{"formula": "Y2GeSiO7", "sg": "Pm, #6", "case": "+1% biaxial strain in the (001) plane", "xc": "HSE06@PBE", "calculated direct band gap [eV]": 5.945}
{"formula": "Ti2Mo3Ni", "sg": "P3m1, #156", "case": "at 2.5 GPa", "xc": "EAM (force field)", "mean atomic volume [Å^3/atom]": 16}
{"formula": "2H-GaP", "case": "+0.75% biaxial strain in the (0001) plane", "xc": "HSE06@PBE", "calculated VBM–CBM gap [eV]": 1.9, "measured": "GaP (wurtzite, P63mc): band gap 2.13 eV (nanostructure, 4 K)"}
{"formula": "MnBi", "sg": "P63/mmc", "case": "+2.4% biaxial strain in the (0001) plane, other dimensions held", "xc": "AM05", "net magnetization [μB/atom]": 1.8, "measured": "unstrained MnBi (NiAs type, low-temperature phase, P63/mmc): saturation moment per atom 1.92 μB"}
{"formula": "HfZrTaS6", "case": "sheet, +1.5% biaxial strain in its plane", "xc": "PBE", "work function Φ [eV]": 5.2}
{"formula": "CrSBr", "sg": "Pmmn, #59", "xc": "vdW-DF", "net magnetization [μB/atom]": 1.0, "measured": "saturation moment per atom 0.9167 μB (orthorhombic layered van der Waals, single crystal, in a saturating field, magnetization)"}
{"formula": "Fe2NF", "sg": "P-4m2, #115", "case": "at 5 GPa", "xc": "SCAN", "net magnetization [μB/atom]": 1.0}
{"formula": "BaSrRu2O6", "sg": "P4/mmm, #123", "case": "-1.5% biaxial strain in the (100) plane, other dimensions held", "xc": "PBEsol", "DOS spin polarization near E_F [%]": 6.87, "strain energy [meV per atom]": 8.713, "average in-plane stress (tensile positive) [GPa]": -6.939}
{"formula": "Ga2AlBN2As2", "sg": "P3m1, #156", "xc": "r2SCAN+rVV10", "D(E) averaged from about 0.2 eV below to about 0.2 eV above E_F [states/eV per atom]": 0.065}
{"formula": "TiWSi4", "sg": "Amm2", "xc": "SCAN", "calculated VBM–CBM gap [eV]": 0.0}
{"formula": "ZrTi3O8", "sg": "P-4m2, #115", "case": "-1.2% biaxial strain in the (110) plane", "xc": "GFN1-xTB (tight binding)", "mean atomic volume [Å^3/atom]": 11}
{"formula": "CuTlAl", "sg": "Fmmm, #69", "xc": "LDA", "remark": "without LO-TO splitting", "highest-frequency Γ mode without LO–TO splitting [cm^-1]": 370}
{"formula": "MgCr2Te4", "sg": "Fd-3m, #227", "case": "at 5 GPa", "xc": "HSE06", "net magnetization [μB/atom]": 0.9}
{"formula": "GeSi4C5", "sg": "R3m", "xc": "GFN1-xTB (tight binding)", "D(E) averaged from about 0.2 eV below to about 0.2 eV above E_F [states/eV per atom]": 0.151}
{"formula": "InGa6Sb7", "sg": "R3m", "case": "+2% uniaxial strain along [11-20]", "xc": "r²SCAN", "mean atomic volume [Å^3/atom]": 30}
{"formula": "Li2VNbO6", "sg": "R-3", "xc": "PBE", "ρ [g/cm^3]": 4.180, "nearest-neighbor distance averaged over all atoms [angstrom]": 1.922, "unit-cell edge length a [angstrom]": 5.135, "lattice constant c [angstrom]": 13.24, "mean distance d_avg of the 6 nearest atoms from the V site [angstrom]": 1.885}
{"formula": "sphalerite ZnTe", "case": "+2% biaxial strain in the (111) plane, other dimensions held", "xc": "HSE06", "calculated VBM–CBM gap [eV]": 1.6, "measured": "unstrained ZnTe (cubic, F-43m): band gap 2.2 eV (298 K)"}
{"formula": "Zr3HfS8", "sg": "P-4m2, #115", "xc": "SevenNet-l3i5 (machine-learned potential)", "remark": "without LO-TO splitting", "highest-frequency Γ mode without LO–TO splitting [cm^-1]": 359}
{"formula": "CaLaScO4", "sg": "I4mm", "xc": "PBE", "formation energy [eV/atom]": -3.2}
{"formula": "Cu", "sg": "Fm-3m, #225", "case": "at 4 GPa", "xc": "PBEsol", "mean atomic volume [Å^3/atom]": 11, "measured": "Cu (Fm-3m) at ambient pressure: volume 11.83 Å³/atom (diffraction)"}
{"formula": "WMoS2Te2", "sg": "P3m1, #156", "case": "-0.8% uniaxial strain along [1-100]", "xc": "rev-vdW-DF2", "strain energy [meV per atom]": 0.797, "stress along the uniaxial loading direction (positive for tension) [GPa]": -1.372}
{"formula": "Mg2PbBiBr3", "sg": "P4/mmm, #123", "xc": "PBE", "mean atomic volume [Å^3/atom]": 32}
{"formula": "Ba3PBi", "sg": "P-6m2, #187", "xc": "r²SCAN", "calculated direct band gap [eV]": 0.851}
{"formula": "Ca2TeSe", "sg": "P4mm, #99", "case": "P4mm order with 50% unlike pairs", "xc": "HSE06", "calculated VBM–CBM gap [eV]": 2.4}
{"formula": "W3MoTe8", "sg": "Pmm2", "case": "+1.5% biaxial strain in the (010) plane", "xc": "PBE", "remark": "doubtful", "CBM effective mass [mₑ]": 1.02}
{"formula": "ZrS2", "sg": "P4_2/nmc, #137", "xc": "PBE", "mean atomic volume [Å^3/atom]": 21}
{"formula": "ScPb2TaO6", "sg": "Amm2, #38", "case": "+1.2% biaxial strain in the (010) plane", "xc": "SevenNet-l3i5 (machine-learned potential)", "remark": "without LO-TO splitting", "highest-frequency Γ mode without LO–TO splitting [cm^-1]": 685, "measured": "unstrained ScPb2TaO6 (Fm-3m): highest zone-centre phonon 823 cm⁻¹ (single crystal, Raman scattering)"}
{"formula": "MgHgZn2O4", "sg": "P3m1, #156", "case": "+2.25% shear strain between [0001] and [1-100]", "xc": "PET-OMAD-S (machine-learned potential)", "wavenumber of the lowest-lying optical phonon at the Brillouin zone centre (negative if imaginary) [cm^-1]": 23.08}
{"formula": "AlIn5As6", "sg": "Cm, #8", "case": "+1% uniaxial strain along [010]", "xc": "PBEsol", "strain energy [meV per atom]": 0.481, "stress along the uniaxial loading direction (positive for tension) [GPa]": 0.701}
{"formula": "ZnCd5Te6", "sg": "P31m, #157", "case": "+1% biaxial strain in the (0001) plane", "xc": "WC", "strain energy [meV per atom]": 1.584, "average in-plane stress (tensile positive) [GPa]": 0.758}
{"formula": "Li3NbS4", "sg": "P-43m, #215", "case": "+0.75% biaxial strain in the (001) plane", "xc": "PBEsol", "mean atomic volume [Å^3/atom]": 28}
{"formula": "rutile TiO2", "case": "+1% uniaxial strain along [100]", "xc": "PBE", "strain energy [meV per atom]": 0.453, "stress along the uniaxial loading direction (positive for tension) [GPa]": 1.431}